DFT results

compound  space group  case  functional  remark  result  measured
WS2  -  two-dimensional crystal, -1% equibiaxial in-plane strain  HSE06  -  calculated smallest direct gap 2.462 eV  -
BaPbSn2O6  P4/mmm, #123  -  PBE+U  -  mean electron mass 0.23 electron masses  -
Cd2Zn2S3Se  P3m1, #156  -  PBEsol  -  calculated smallest direct gap 0.656 eV  -
RbV3Ge2O9  P6_3/mmc, #194  -  r²SCAN  -  largest spin moment on one atom 1.850 μB  -
TiSiO4  Cmmm, #65  (001) plane strained biaxially by +2%  MACE-MPA-0+D3(BJ) (machine-learned potential)  without LO-TO splitting  top optical phonon 818 cm⁻¹  -
quartz-type GeO2  -  (10-10) plane strained biaxially by +2%  PBE  doubtful  hole mass (harmonic mean over directions) 8.312 m_e  -
AlB2-type WB2  -  -  PBEsol  -  volume 9 Å³ per atom  volume = 8.03 Å³/atom (diffraction)
Mn2FeTe3  R32, #155  -  WC  -  density of states within about 0.4 eV of the Fermi level 1.035 states/eV per atom; spin polarisation near the Fermi level -41.32 %; largest spin moment on one atom 3.574 μB  -